Task: estimate the SevenNet-0 (machine-learned potential) result for PtIn2 [Fm-3m] (at 1 GPa).
Answer: mean atomic volume 22.5 Å^3/atom
In experiments on PtIn2 (Fm-3m) at ambient pressure, the volume is 21.48 Å³/atom (diffraction).

Q: What does MACE-MPA-0+D3(BJ) (machine-learned potential) give for orthorhombic PbCsBr3?
A: The mean atomic volume is 37.8 Å^3/atom.
In the lab, PbCsBr3 (Pnma) shows a volume of 39.66 Å³/atom (293 K, diffraction).

Q: What does MACE-MPA-0 (machine-learned potential) give for orthorhombic Sn2Cu12SiGe [No. 42]?
A: The mean atomic volume is 13.5 Å^3/atom.

Q: What does rev-vdW-DF2 give for W4S3Se5 [P3m1]?
A: The mean atomic volume is 19.6 Å^3/atom.

Q: What does DFT (PBEsol) give for tetragonal Hf2PbBaO6 [No. 123] (at 7.5 GPa)?
A: The mean atomic volume is 13.6 Å^3/atom.

Q: What does DFT (PBE) give for monoclinic LuLa3O6 [No. 8]?
A: The mean atomic volume is 15.8 Å^3/atom.

Q: What does RPBE+D3 give for trigonal AlGa2SbN2As2 [No. 156]?
A: The mean atomic volume is 18.0 Å^3/atom.

Task: estimate the DFT (LDA) result for rhombohedral SnPbBi2O6 [No. 148].
Answer: mean atomic volume 15.6 Å^3/atom

Task: estimate the MACE-MPA-0 (machine-learned potential) result for tetragonal SnZrBa2O6 [No. 123] (optimized at 8 GPa from an Amm2 starting geometry).
Answer: mean atomic volume 14.3 Å^3/atom

Q: What does rev-vdW-DF2 give for cubic NiCl2 [No. 225]?
A: The mean atomic volume is 18.4 Å^3/atom.
When NiCl2 (R-3m) is measured, the volume is 20.31 Å³/atom (diffraction).

Task: estimate the PET-MAD-S 1.6 (machine-learned potential) result for tetragonal perovskite TiBaO3.
Answer: mean atomic volume 12.9 Å^3/atom
Measurements on it find a volume of 12.85 Å³/atom (diffraction).

Task: estimate the PBE+D3(BJ) result for trigonal SnZrS3Se [No. 156].
Answer: mean atomic volume 22.7 Å^3/atom